Computed values

[GW (G₀W₀@PBE)] SrZrO3 (space group Amm2): calculated direct band gap = 5.429 eV
[PBEsol] ordered Cd0.75Hg0.25Te (space group P-43m), at 4 gigapascals: mean atomic volume = 32 Å³ per atom
[PET-OMAD-S (machine-learned potential)] KMgAs (space group P4/nmm), +3% equibiaxial strain in (100): elastic strain energy = 8.482 meV per atom, avg. in-plane stress (+ = tension) = 1.598 GPa
[PBEsol] NiO (nickel monoxide) (space group R-3m), -1% strain applied along the [11-20] axis: net magnetization = 0.0 Bohr magnetons per atom
[PBEsol] WMo5N6 (space group C2/m), +3% strain applied along the [001] axis: lattice parameter a = 14.59 Å, unit-cell parameter b = 2.809 Å, c-axis lattice parameter = 5.835 Å, density = 10.38 g/cc, average distance from each atom to its closest neighbor = 2.173 Å, shortest W–neighbor distance in the first coordination shell = 2.168 Å
[PBE+D3(BJ)] Ag3Cu9Sn4 (space group Pm) (remark: doubtful: it includes the strain energy of another functional's geometry): formation energy = 0.0 eV atom⁻¹
[MACE-MPA-0 (machine-learned potential)] HfTiCo3GeSi3 (space group Pm) (remark: doubtful: it relaxed to a cell whose proportions differ from the given one's by over 8%): mean atomic volume = 14 Å³ per atom
[PET-OMAD-S (machine-learned potential)] TiNb4C2N3 (space group R-3m), at 5 gigapascals: mean atomic volume = 10 Å³ per atom
[LDA] ordered PbTi0.5Hf0.5O3 (space group Pmm2), -1% equibiaxial strain in (001) (remark: doubtful): harmonic average of the effective mass of holes over crystal directions = 0.466 m0
[PBEsol] YC6 (space group P63/mmc) (remark: doubtful): formation energy = -0.1 eV atom⁻¹
[SevenNet-l3i5 (machine-learned potential)] LiPdGa2 (space group P4/mmm), P4/mmm order with 67% unlike pairs: mean atomic volume = 15 Å³ per atom [experimental value: LiPdGa2 (Fm-3m): volume 13.87 Å³/atom (diffraction)]
[PBE+D3] Rb5PI2 (space group P4/mmm), at 1 gigapascals: mean atomic volume = 49 Å³ per atom
[PET-OMat-S (machine-learned potential)] Nb6PtPd (space group P4/mmm) (remark: without LO-TO splitting): top zone-centre optical mode = 222 1/cm
[CHGNet 0.3.0 (machine-learned potential)] fcc cobalt: mean atomic volume = 11 Å³ per atom [experimental value: volume 11.17 Å³/atom (diffraction)]
[PBE+D3(BJ)] ordered Hf0.75Zr0.25Se1.25Te0.75 (space group Pm): formation energy = -1.1 eV atom⁻¹
[CHGNet 0.3.0 (machine-learned potential)] BaFCl (space group P4/nmm): mean atomic volume = 24 Å³ per atom [experimental value: volume 23.25 Å³/atom (diffraction)]